First-principles data

1. tetragonal MgAu2O4 (I41, No. 80): DFT (r2SCAN) V/N 11.9 Å^3/atom
2. Hg2Mo2O7 (P-1): r2SCANh V/N 15.1 Å^3/atom
3. monoclinic IrBS3 (C2/m, No. 12): DFT (r2SCAN) V/N 15.1 Å^3/atom
4. Tl6ThI10 (P-1): r2SCAN+rVV10 V/N 41.8 Å^3/atom
5. trigonal Ac2ThO4Br2 (P-3m1, No. 164): r2SCAN+rVV10 V/N 22.2 Å^3/atom
6. orthorhombic NaVF3 (Pnma, No. 62): DFT (r2SCAN) V/N 12.1 Å^3/atom
7. tetragonal RbWCl4 (P4/mmm, No. 123): r2SCAN+U+rVV10 V/N 31.6 Å^3/atom
8. monoclinic CuGaI4 (Pc, No. 7): r2SCAN+rVV10 V/N 35.3 Å^3/atom [expt.: CuGaI4 (I-4): volume 35.91 Å³/atom (diffraction)]
9. trigonal Tl7V2O10 (P3, No. 143): DFT (r2SCAN) V/N 22.4 Å^3/atom
10. PbLaO2Cl (Cmcm): r2SCANh V/N 20.1 Å^3/atom
11. monoclinic RuO(SeO3) (C2/m, No. 12): r2SCAN+rVV10 V/N 12.0 Å^3/atom
12. Fe2ReN3 (P-6m2): DFT (r2SCAN) V/N 9.5 Å^3/atom
13. LiMn2Ge (F-43m): DFT-PBE V/N 12.6 Å^3/atom
14. CaAl2S4 (I-4): DFT (r2SCAN) V/N 23.2 Å^3/atom
15. monoclinic LuSc2Co (C2/m, No. 12): DFT-PBEsol V/N 20.5 Å^3/atom
16. tetragonal Bi2O2Te (I4/mmm, No. 139): r2SCAN+rVV10 V/N 20.0 Å^3/atom
17. rhombohedral Li4NCl (R-3m, No. 166): r2SCAN+rVV10 V/N 12.3 Å^3/atom
18. triclinic Na5Co7F24 (P-1, No. 2): r2SCAN+U V/N 12.6 Å^3/atom
19. rhombohedral Nb2PTe2 (R-3m, No. 166): r2SCAN+rVV10 V/N 22.6 Å^3/atom
20. triclinic Na2Mn2O5 (P-1, No. 2): r2SCAN+U V/N 10.6 Å^3/atom
21. tetragonal YBeSi (I41md, No. 109): DFT (r2SCAN) V/N 17.5 Å^3/atom
22. triclinic LiLuAu2Cl6 (P-1, No. 2): DFT (r2SCAN) V/N 26.3 Å^3/atom
23. CsKGeI6 (I-4): r2SCAN+rVV10 V/N 40.0 Å^3/atom
24. orthorhombic Cu2Co(CN)3 (Cmc21, No. 36): DFT (r2SCAN) V/N 12.9 Å^3/atom
25. cubic LiSrAs (P213, No. 198): DFT (r2SCAN) V/N 27.4 Å^3/atom [expt.: LiSrAs (Pnma): volume 23.13 Å³/atom (295 K, diffraction)]
26. tetragonal Na3CuSeCl2 (P4/nmm, No. 129): r2SCAN+rVV10 V/N 20.4 Å^3/atom
27. tetragonal EuRu2Sb2 (I4/mmm, No. 139): DFT (r2SCAN) V/N 22.0 Å^3/atom
28. hexagonal LiTi3C2 (P63/mmc, No. 194): DFT (r2SCAN) V/N 13.8 Å^3/atom
29. monoclinic La2NiGaO6 (P21/c, No. 14): r2SCAN+U V/N 11.7 Å^3/atom
30. CaYAsTe (P21/m): DFT-PBE V/N 28.6 Å^3/atom
31. hexagonal KAuBi (P63/mmc, No. 194): hybrid DFT (HSE06) V/N 34.6 Å^3/atom
32. full-Heusler MgPd2Sb: DFT-PBE V/N 17.6 Å^3/atom